optB86b-vdW gives Mo3Ta2Ti [P4/mmm] an enthalpy of formation of -0.13 eV atom⁻¹.
In experiments on Ga2SeTe2 (defect zincblende with ordered vacancy planes, F-43m) at ambient pressure, the band gap is 1.22 eV (optical transmission and reflectance). DFT-LDA gives Ga2SeTe2 [Imm2] (at 2 GPa) a calculated lowest direct bandgap of 0.679 eV.